Calculated properties

BaV$_{3}$O$_{8}$ (space group P2$_{1}$/m), Ga incorporated on the vanadium sublattice (site 3 of 3), 1/12 substitution
functional: HSE12
calculated energy gap between occupied and unoccupied states: 2.355 eV
total spin moment m$_{s}$ of the cell: 2 μ_B
maximum spin magnetic moment on a single atom: 0.777 μ_B

TaMo$_{3}$Se$_{8}$ (space group Pm)
functional: r2SCAN+rVV10
N(E) within ~0.4 eV of E$_{F}$: 0.309 states/eV per atom

In$_{4}$S$_{2}$Se$_{3}$Te (space group Pm), 2D slab, 2-layer-thick film
functional: r2SCAN+D3(BJ)
remark: doubtful
electron affinity χ: 5.92 eV

CuH$_{3}$NCl (space group I2$_{1}$3), neutral N on the Cl site, 48 atoms/cell
functional: hybrid DFT (HSE06)
calculated energy gap between occupied and unoccupied states: 2.271 eV
total spin moment m$_{s}$ of the cell: 2 μ_B
maximum spin magnetic moment on a single atom: 1.104 μ_B

Na$_{2}$NiH$_{4}$ (space group I4/mmm), Pd incorporated on the Ni sublattice, 1/9 substitution
functional: DFT-LDA
remark: doubtful: it includes the strain energy of another functional's geometry
substitution energy E$_{sub}$: -0.30 eV

Ti$_{5}$Ga$_{2}$C$_{3}$ (space group R$\bar{3}$m), Si incorporated on the Ga sublattice, 1/8 substitution
functional: DFT (r2SCAN)
unit cell dimension a: 3.074 angstrom
unit-cell edge length c: 47.14 angstrom
average distance from the impurity site to the 12 nearest atoms: 2.928 angstrom
per-atom volume change ΔV/V$_{0}$: -0.583 %

Ga$_{3}$AlAs$_{4}$ (space group P3m1), Te incorporated on the As sublattice (site 6 of 8), 1/24 substitution
functional: hybrid DFT (HSE06)
remark: doubtful: it includes the strain energy of another functional's geometry
substitution energy E$_{sub}$: 1.33 eV

Hf2Ta2CN3 (space group P-3m1), V substituting for Ta, 1 in 8
functional: optPBE-vdW
N(E) within ~0.4 eV of E$_{F}$: 0.339 states/eV per atom

MgCd$_{2}$Hg$_{2}$Te$_{5}$ (space group R3m), (11$\bar{2}$0)-oriented surface, 6.9 Å slab
functional: DFT-LDA
electron affinity χ: 3.87 eV

KLi$_{2}$As (space group R$\bar{3}$m)
functional: DFT (r2SCAN)
formation enthalpy: -0.72 eV atom⁻¹

Mo3Al2C (space group P4132)
functional: r2SCAN+D3(BJ)
formation enthalpy: -0.23 eV atom⁻¹

La$_{4}$Ti$_{3}$O$_{12}$ (space group R$\bar{3}$), Ga incorporated on the Ti sublattice (site 2 of 2), 1/6 substitution
functional: r2SCAN+rVV10
total spin moment m$_{s}$ of the cell: 1 μ_B
maximum spin magnetic moment on a single atom: 0.188 μ_B

Zr5InPb3 (space group P63/mcm), Hg substituting for In, 1 in 4
functional: r2SCAN+SOC
remark: doubtful: it includes the strain energy of another functional's geometry
substitution energy E$_{sub}$: -0.03 eV

B19 WIr, (110)-oriented surface, 10.5 Å slab
functional: vdW-DF-C09
calculated bandgap energy: 0.00 eV

Li$_{2}$Cu$_{6}$ZrTiTe$_{8}$ (space group F$\bar{4}$3m)
functional: hybrid DFT (HSE06)
remark: doubtful: it includes the strain energy of another functional's geometry
alloy formation enthalpy from the P$\bar{4}$3m parent compounds LiCu$_{3}$TiTe$_{4}$ and LiCu$_{3}$ZrTe$_{4}$: 1.006 meV/atom

LiH$_{2}$OCl (space group Pmma), S incorporated on the Cl sublattice, 1/8 substitution
functional: DFT (PBEsol)
calculated largest gap near E$_{F}$: 3.960 eV
calculated energy gap between occupied and unoccupied states: 0.468 eV

Zr$_{4}$CoAg (space group P4/mmm)
functional: EAM (force field)
Hill-averaged shear modulus G$_{H}$: 30.97 GPa
modulus of elasticity (Hill average): 84.77 GPa
c$_{11}$: 140.1 GPa
c$_{12}$: 82.71 GPa
c$_{13}$: 102.5 GPa
c$_{33}$: 114.4 GPa

Na$_{2}$ZnSnS$_{4}$ (space group I$\bar{4}$2m)
functional: DFT (PBEsol)
bulk modulus B$_{0}$: 40 GPa

wolframite-type InNbO$_{4}$, Ni incorporated on the In sublattice, 1/4 substitution
functional: DFT (PBEsol)
total spin moment m$_{s}$ of the cell: 1 μ_B
maximum spin magnetic moment on a single atom: 0.750 μ_B

PbHfO$_{3}$ (space group R3m), neutral Pb monovacancy, 35 atoms/cell
functional: AM05
calculated largest gap near E$_{F}$: 3.458 eV
calculated energy gap between occupied and unoccupied states: 0.000 eV
lab value: undoped PbHfO3 (perovskite, Pbam): band gap 3.4 eV (optical measurement)

YZrZn$_{2}$ (space group Fm$\bar{3}$m), (110)-oriented surface, 4.8 Å slab
functional: DFT (PBEsol)
surface energy σ: 1.25 J m⁻²

CdSn$_{5}$Te$_{6}$ (space group C2/m), Sb incorporated on the Sn sublattice (site 1 of 3), 1/15 substitution
functional: r2SCAN+SOC
remark: doubtful: it includes the strain energy of another functional's geometry
substitution energy E$_{sub}$: 0.70 eV

Cs$_{5}$AgBr$_{4}$ (space group I4/mmm), (110)-oriented surface, 7.2 Å slab
functional: PBEsol+D3
IP: 3.33 eV

ZrSn3Se8 (space group P-1), In substituting for Sn (site 1 of 2), 1 in 6
functional: r2SCAN+rVV10
calculated energy gap between occupied and unoccupied states: 0.000 eV

MnAl12 (space group Im-3)
functional: r2SCAN-L
N(E) within ~0.4 eV of E$_{F}$: 0.299 states/eV per atom

Hf5S8Se2 (space group P3m1), neutral S vacancy (site 2 of 8), 45-atom cell, from the pure elements
functional: rVV10
defect formation energy: 4.09 eV

KRh2P2 (space group I4/mmm), (100) surface, 7.8 Å film
functional: SevenNet-0 (machine-learned potential)
surface energy σ: 0.81 J m⁻²

Mg$_{3}$ZnPt$_{6}$Si$_{2}$ (space group R3m)
functional: hybrid DFT (HSE06)
N(E) within ~0.4 eV of E$_{F}$: 0.193 states/eV per atom

Mg$_{2}$CdZnS$_{3}$Te (space group Pm)
functional: HSEsol
remark: doubtful: it includes the strain energy of another functional's geometry
alloy formation enthalpy from the Pm parent compounds Cd$_{3}$ZnS$_{3}$Te and Mg$_{3}$ZnS$_{3}$Te: 11.48 meV/atom

BaAu2SnS4 (space group I222), Cl substituting for S, 1 in 16
functional: hybrid DFT (HSE06)
calculated energy gap between occupied and unoccupied states: 0.903 eV
total spin moment m$_{s}$ of the cell: 1 μ_B
maximum spin magnetic moment on a single atom: 0.199 μ_B

TaNb$_{2}$MoCo$_{8}$ (space group P3m1), Ir incorporated on the Co sublattice (site 2 of 4), 1/24 substitution
functional: BEEF-vdW
remark: doubtful: it includes the strain energy of another functional's geometry
substitution energy E$_{sub}$: -0.38 eV

Nb$_{2}$V$_{2}$CN$_{3}$ (space group P3m1)
functional: r2SCAN+D3(BJ)
N(E) within ~0.2 eV of E$_{F}$: 0.392 states/eV per atom